Computed values

Crystal, Space group, System, Method, Result, experiment
monoclinic NiFe3As4, Pm, compare: elements, LDA, volume in LDA 12.62 Å³ per atom; formation energy in LDA -0.334 eV per atom; largest moment on an atom in LDA 0.00 μB, -
AlHf2N MAX phase, -, compare: mixture, LDA, volume in LDA 15.05 Å³ per atom; formation energy in LDA -1.279 eV per atom, -
cubic Y3Se3S, I4132, compare: mixture, LDA, volume in LDA 24.34 Å³ per atom; formation energy in LDA -2.003 eV per atom, -
In3Se4, R-3m, compare: mixture, LDA, volume in LDA 23.88 Å³ per atom; formation energy in LDA -0.498 eV per atom, -
tetragonal Ni4TiP2, P42/mnm, compare: elements, LDA, volume in LDA 11.09 Å³ per atom; formation energy in LDA -0.811 eV per atom; largest moment on an atom in LDA 0.00 μB, -
CoTi2O5, Cmcm, compare: mixture, LDA, volume in LDA 10.79 Å³ per atom; formation energy in LDA -2.724 eV per atom; largest moment on an atom in LDA 2.18 μB, -
B33 PdZr, -, compare: elements, LDA, volume in LDA 18.06 Å³ per atom; formation energy in LDA -0.683 eV per atom, PdZr (Cm): formation enthalpy = -122.6 kJ/mol (high-temperature mixing calorimetry at 1400 K)
Y4Ga2O9, P21/c, compare: mixture, LDA, volume in LDA 13.45 Å³ per atom; formation energy in LDA -3.342 eV per atom, -
rhombohedral InCdAsS, R3m, compare: mixture, LDA, volume in LDA 25.66 Å³ per atom; formation energy in LDA -0.398 eV per atom, -